At the PBE level, Pb3La2Br12 (P-3) shows a cell volume per atom of 31.8 A^3/atom.
At the r2SCAN+rVV10 level, NaSr2Cu3As3 (P-62m) shows a cell volume per atom of 21.6 A^3/atom.
At the LAK level, KMgAlP2 (C2/m) shows a cell volume per atom of 23.9 A^3/atom.
At the r2SCAN level, CaMnP2 (Amm2) shows a cell volume per atom of 19.4 A^3/atom.
According to PBE, W2FeBe3 (P6_3/mmc) has a cell volume per atom of 10.9 A^3/atom.
Measurements on NdMg3 (Fm-3m) find a volume of 25.23 Å³/atom (diffraction). According to r2SCAN, β1-NdMg3 has a cell volume per atom of 25.4 A^3/atom.
At the PBE level, HfMn (Pm-3m) shows a cell volume per atom of 16.0 A^3/atom.
At the PBE level, Cs2SiTe3 (C2/m) shows a cell volume per atom of 50.1 A^3/atom.
At the r2SCAN+rVV10 level, Li2MnN2 (P-3m1) shows a cell volume per atom of 8.2 A^3/atom.
According to r2SCAN, Na2AgNbO2 (P-6m2) has a cell volume per atom of 13.9 A^3/atom.
According to r2SCANh, BaSrS2 (R-3m) has a cell volume per atom of 30.2 A^3/atom.
According to r2SCAN, NiPCl7 (P6_3) has a cell volume per atom of 26.3 A^3/atom.
At the PBE level, Rb2PtO2 (Immm) shows a cell volume per atom of 19.0 A^3/atom.
According to r2SCAN, sodium tetrachlorozincate (Na2ZnCl4) (I-42m) has a cell volume per atom of 30.6 A^3/atom.
According to r2SCAN+rVV10, Cs2PbPdBr6 (Fm-3m) has a cell volume per atom of 34.1 A^3/atom.
Measurements on CsPbBr3 (Pnma) find a volume of 39.83 Å³/atom (diffraction). At the HSEsol level, cesium lead bromide (CsPbBr3) (Cmcm) shows a cell volume per atom of 38.3 A^3/atom.